| Compound | Space group | Case | Theory | Remark | Top optical phonon [cm⁻¹] | measured |
|---|---|---|---|---|---|---|
| Cu2MoTi3 | P-3m1, trigonal | - | PBEsol | without LO-TO splitting | 250 | - |
| Nb3As | Pm-3n, cubic | - | PBEsol | without LO-TO splitting | 276 | - |
| CuLaS2 | P3m1, trigonal | - | r2SCAN | without LO-TO splitting | 321 | - |
| W2AuPd3 | Pmm2 | - | CHGNet 0.3.0 (machine-learned potential) | without LO-TO splitting | 160 | - |
| Sb4GaNAs4 | I-4, tetragonal | - | r2SCAN | without LO-TO splitting | 384 | - |
| AgPd2W | P4/mmm, tetragonal | ε_biax = +1.5% in the (001) plane | HSE06 | without LO-TO splitting | 210 | - |
| ordered Ga0.5Al0.5P0.5Sb0.5 | P-4m2, tetragonal | - | PBEsol | without LO-TO splitting | 395 | - |
| Mo2WTaP4 | Pmm2, orthorhombic | - | PET-MAD-S 1.6 (machine-learned potential) | without LO-TO splitting | 439 | - |
| RhTa | Pmma, orthorhombic | - | r2SCAN | without LO-TO splitting | 198 | - |
| ordered Ba0.5Sr0.5 | Cmmm, orthorhombic | - | LDA | without LO-TO splitting | 95 | - |
| TaNO | C2/m, monoclinic | - | r2SCAN | without LO-TO splitting | 966 | TaNO (P21/c): highest zone-centre phonon = 835 cm⁻¹ (powder, Raman at ambient conditions) |
| AuRh | P-6m2 | on the lattice of IrRh | PBEsol | without LO-TO splitting | 279 | - |